## CaLa2Te4 (space group No. 122)
r²SCAN+rVV10 results
D_calc: 6.13 g/cm³
energy above the convex hull of competing phases: 19 meV per atom
cohesive energy E_c: 4.83 eV atom⁻¹

## YSbO2I2 (space group No. 8)
optB86b-vdW results
heat of formation: -1.90 eV atom⁻¹

## GeS (space group No. 63)
r²SCAN+rVV10 results
heat of formation: -0.27 eV atom⁻¹
measured: GeS (Pnma): formation enthalpy -69 kJ/mol (298 K)

## Li3CuGeS4 (space group No. 111)
rev-vdW-DF2 results
volume per atom: 17.7 Å3/atom

## InGaO3 (space group No. 161)
HSE06 results
computed direct gap E_g^dir: 3.54 eV
D_calc: 7.04 g/cm³
measured: InGaO3 (β-Ga2O3 type, C2/m): band gap 3.3 eV (approximate)

## YB2C2 (space group Pbam)
r²SCAN results
volume per atom: 10.5 Å3/atom

## Y9Ru2Cu4 (space group No. 2)
r²SCAN results
volume per atom: 23.7 Å3/atom

## CsSnCl3 (space group No. 36)
r²SCAN+rVV10 results
net magnetization: 0.00 μ_B/atom

## Na2CoNiGe2 (space group P-4m2)
r²SCAN results
volume per atom: 18.2 Å3/atom

## RbCrF4 (space group No. 123)
r²SCAN results
volume per atom: 15.6 Å3/atom

## Mg3Pd3Sn2Ge (space group No. 44)
r²SCAN, for the best-conducting or the mean polarisation results
first plasmon energy E_p (best-conducting or mean polarisation): 2.75 eV

## Ca3C3S (space group No. 11), no spin
r²SCAN results
D_calc: 2.44 g/cm³

## LaYAg2 (space group No. 225)
r²SCAN results
300 K resistivity of 8-nm-wide square nanowires calculated with the r²SCAN functional: 38.6 μΩ·cm

## Mg2Pd5HgPb2 (space group R3m)
r²SCAN results
net magnetization: 0.00 μ_B/atom

## Mn2ZnAs2 (space group No. 10)
r²SCAN, averaged at 300 K results
average effective mass of holes: 0.53 m_0

## KGa2AlF6 (space group No. 225)
r²SCAN, of the electrons alone, at long wavelengths results
optical refractive index: 1.670
refractive index anisotropy (Δn): 0.000

## Li4ZnO3 (space group No. 119)
r²SCAN+rVV10 results
volume per atom: 8.9 Å3/atom

## Bi2S3 (space group No. 166)
r²SCAN+rVV10 results
volume per atom: 26.2 Å3/atom
measured: Bi2S3 (Pnma): volume 24.91 Å³/atom (diffraction)

## BaAgCoF6 (space group No. 82)
r²SCAN+U results
D_calc: 5.60 g/cm³
energy above the convex hull of competing phases: 24 meV per atom

## Pd3Pt5 (space group Cmcm), no spin
r²SCAN results
volume per atom: 15.3 Å3/atom

## ZnB2Se4 (space group I-4)
r²SCAN results
heat of formation: -0.34 eV atom⁻¹

## Hg3Ta2O2F8 (space group C2/m)
r²SCAN+rVV10 results
volume per atom: 19.4 Å3/atom

## Pa3Tc3Ga8 (space group Immm)
r²SCAN results
electron velocity at the Fermi level: 2.77 10⁵ m/s

## OF2 (space group No. 62)
rev-vdW-DF2 results
D_calc: 1.97 g/cm³
energy above the convex hull of competing phases: 115 meV per atom